First-principles data

- Nb2Zr4C3N3 in P-3m1, No. 164, ordered P-3m1 structure with 17% unlike-atom pairs: PET-OMat-S (machine-learned potential) ΔEf -1.20 eV atom⁻¹
- ScGaO3 in R32, +2% biaxial strain in the (0001) plane: CHGNet 0.3.0 (machine-learned potential) ΔE vs. the undeformed cell 9.049 meV per atom, mean biaxial stress (tension positive) 6.403 GPa
- LiCuTi4S8 in F-43m, -2% uniaxial strain along [111]: DFT-PBE lattice parameter a 10.05 Å, D_calc 3.389 g/cm3, mean distance to the closest neighbouring atom 2.328 Å, shortest Cu–neighbor distance in the first coordination shell 2.256 Å, maximum distance from Cu to its first-shell neighbors 2.266 Å, mean lateral strain ε_lat 0.626 %
- VMg7 in I4/mmm, No. 139: PET-OMat-S (machine-learned potential) (remark: doubtful) ΔEf 0.16 eV atom⁻¹
- HfBaO2S in P4/mmm, No. 123, lattice fixed to that of PbHfO2S: DFT-r2SCAN computed Eg 2.59 eV
- pyrochlore Sn2Gd2O7: PET-OMat-S (machine-learned potential) V/N 13.5 Å3/atom
- cubic perovskite SnPbO3: DFT-PBEsol V/N 13.5 Å3/atom [observed: SnPbO3 (Fd-3m): volume = 15.39 Å³/atom (diffraction)]
- 1T-HfS2 in P-3m1, No. 164, (0001)-plane biaxial strain: -3%: HSE03 computed Eg 1.10 eV [observed: unstrained HfS2 (1T octahedral layered, P-3m1): band gap = 1.96 eV]